Task: estimate the SOGGA result for Ti$_{5}$Ru (space group Cmmm, orthorhombic).
Answer: electronic density of states near the Fermi level (within about 0.2 eV) 1.260 states/eV per atom

Task: estimate the DFT-PBEsol result for Ca2ZrSnN4 (space group P2/m) (at 2 GPa).
Answer: lowest zone-center optical phonon frequency (negative if imaginary) 98.06 cm⁻¹

Task: estimate the vdW-DF2 result for VZn2Ga (space group P4/mmm).
Answer: C$_{13}$ 52.91 GPa, C$_{33}$ 156.9 GPa, C$_{44}$ 59.03 GPa, Poisson's ratio (Hill) 0.247, longitudinal wave velocity of the polycrystalline aggregate 4.910 km s⁻¹ and shear sound speed (polycrystalline) 2.847 km s⁻¹

Q: What does SevenNet-l3i5+D3(BJ) (machine-learned potential) give for SrVF6 (space group R-3m) (-1% biaxial strain in the (11-20) plane) (remark: without LO-TO splitting)?
A: The ω$_{max}$(Γ) is 590 cm⁻¹.

Task: estimate the DFT (LDA) result for Ti$_{3}$Te (space group Pm$\bar{3}$m, cubic).
Answer: atomic volume 16.6 Å3/atom

Q: What does DFT-PBEsol give for Hg$_{7}$Se$_{5}$Te$_{2}$ (space group R3m, rhombohedral) (remark: metallic, and in good metals electrons carry most of the heat; the lattice part leaves out scattering by electrons, so may be too high)?
A: The lowest zone-center optical phonon frequency (negative if imaginary) is 12.90 cm⁻¹, the lattice thermal conductivity (κ$_{xx}$ + κ$_{yy}$ + κ$_{zz}$)/3 at room temperature is 0.775 W/mK, the in-plane (⊥ c) lattice thermal conductivity at room temperature is 0.699 W/mK and the Tr(κ$_{L}$)/3 at room temperature with zero isotopic mass variance is 0.776 W/mK.

Task: estimate the rVV10 result for ZrSSe (space group P21/m) (-1.5% biaxial strain in the (100) plane) (remark: without LO-TO splitting).
Answer: ω$_{max}$(Γ) 309 cm⁻¹

Q: What does DFT-r2SCAN give for La$_{2}$AuAg$_{3}$ (space group Pmm2, orthorhombic) (under an applied pressure of 3 GPa)?
A: The atomic volume is 23.4 Å3/atom.

Q: What does LDA (VWN) give for ZrAuIn (space group F$\bar{4}$3m, cubic) ((111) in-plane biaxial strain of -2.25%, no out-of-plane cell relaxation)?
A: The computed E$_{g}$^dir is 0.453 eV.

Task: estimate the DFT-PBEsol result for Ba$_{2}$MoCuN (space group P4/mmm, tetragonal) (remark: without LO-TO splitting).
Answer: ω$_{max}$(Γ) 511 cm⁻¹

Q: What does HISS+SOC give for MgCu$_{2}$B$_{2}$ (space group I4/mmm, tetragonal)?
A: The computed bandgap is 0.00 eV.

Task: estimate the MACE-MPA-0 (machine-learned potential) result for Sr$_{2}$IrCuN$_{2}$ (space group Pmmm, orthorhombic).
Answer: K$_{0}$ 75 GPa

Task: estimate the DFT-HSE06 result for TaNiSi (space group F-43m) (+2% biaxial strain in the (001) plane).
Answer: electronic density of states near the Fermi level (within about 0.2 eV) 0.500 states/eV per atom, average band velocity magnitude at E$_{F}$ 5.129 10⁵ m/s, energy relative to the unstrained structure 9.727 meV atom⁻¹ and mean biaxial stress (tension positive) 5.512 GPa

Q: What does DFT (LDA) give for Ca$_{2}$ScTaO$_{6}$ (space group P4/mmm, tetragonal)?
A: The heat of formation is -3.45 eV per atom.

Task: estimate the DFT-PBEsol result for Na$_{2}$SrGeCl$_{6}$ (space group R3, rhombohedral).
Answer: C$_{33}$ 32.87 GPa, C$_{44}$ 12.20 GPa, Poisson's ratio (Hill) 0.341, longitudinal wave velocity of the polycrystalline aggregate 3.789 km s⁻¹, shear sound speed (polycrystalline) 1.861 km s⁻¹ and Debye temperature from elastic constants 208.7 K

Q: What does rVV10 give for TiNb$_{3}$S$_{8}$ (space group C2/m, monoclinic)?
A: The lowest zone-center optical phonon frequency (negative if imaginary) is 98.95 cm⁻¹.

Task: estimate the DFT-PBEsol result for AcCuSO$_{6}$ (space group P312, trigonal).
Answer: K$_{0}$ 148 GPa

Q: What does rVV10 give for SnBiSe$_{3}$ (space group R$\bar{3}$, rhombohedral) (remark: without LO-TO splitting)?
A: The ω$_{max}$(Γ) is 215 cm⁻¹.

Q: What does DFT-PBEsol give for CrWMo$_{2}$Pt$_{8}$ (space group I4/mmm, tetragonal)?
A: The heat of formation is -0.32 eV per atom.

Task: estimate the DFT-r2SCAN result for ordered LaAl$_{0.25}$Ga$_{0.75}$ (space group Cm, monoclinic) ((001) plane strained biaxially by -2%).
Answer: lowest zone-center optical phonon frequency (negative if imaginary) 69.45 cm⁻¹

Task: estimate the TM result for ScZrNi$_{2}$ (space group Fm$\bar{3}$m, cubic) (at the lattice parameters of ScZrRu$_{2}$).
Answer: electronic density of states near the Fermi level (within about 0.2 eV) 0.924 states/eV per atom, average band velocity magnitude at E$_{F}$ 3.860 10⁵ m/s and largest local magnetic moment (spin contribution) 0.000 Bohr magnetons

Q: What does DD-RSH-CAM give for IrGaS (space group Pmn2$_{1}$, orthorhombic)?
A: The computed bandgap is 1.01 eV.

Task: estimate the DFT (LDA) result for MgCd2ZnTe4 (space group R3m).
Answer: heat of formation -0.48 eV per atom

Q: What does mBJ give for PbSbNO$_{2}$ (space group Ima2, orthorhombic)?
A: The computed bandgap is 0.48 eV.

Task: estimate the PBEsol+D3 result for LuAl2Si2 (space group P-3m1) (-0.8% biaxial strain in the (0001) plane).
Answer: atomic volume 18.4 Å3/atom

Q: What does vdW-DF2 give for BeCu$_{2}$GeTe$_{4}$ (space group I$\bar{4}$2m, tetragonal)?
A: The electronic density of states near the Fermi level (within about 0.4 eV) is 0.458 states/eV per atom.

Task: estimate the optB88-vdW result for AgCdPO$_{4}$ (space group I$\bar{4}$, tetragonal).
Answer: hole effective mass (harmonic mean over directions) 2.381 m0

Task: estimate the MS1 result for Pb$_{6}$SiO$_{8}$ (space group F$\bar{4}$3m, cubic) (remark: doubtful: it includes the strain energy of another functional's geometry).
Answer: heat of formation -1.44 eV per atom

Task: estimate the DFT-PBEsol result for Rb$_{2}$TlAsO$_{4}$ (space group Imm2, orthorhombic).
Answer: Debye temperature from elastic constants 193.5 K

When Zn2SiO4 (R-3) is measured, the volume is 12.46 Å³/atom (diffraction).
Q: What does DFT-r2SCAN give for Zn$_{2}$SiO$_{4}$ (space group I$\bar{4}$2m, tetragonal)?
A: The atomic volume is 12.3 Å3/atom.

Q: What does DFT-r2SCAN give for CuAlTe$_{2}$ (space group R3m, rhombohedral) (under uniaxial strain of +1.5% in the [1$\bar{1}$00] direction)?
A: The mean transverse strain ε$_{trans}$ is -0.447 %.

Task: estimate the DFT-HSE06 result for ordered AgSi$_{0.5}$Sn$_{0.5}$ (space group P4/mmm, tetragonal) (at the lattice parameters of Ag$_{2}$GaSn) (remark: doubtful).
Answer: average band velocity magnitude at E$_{F}$ 11.38 10⁵ m/s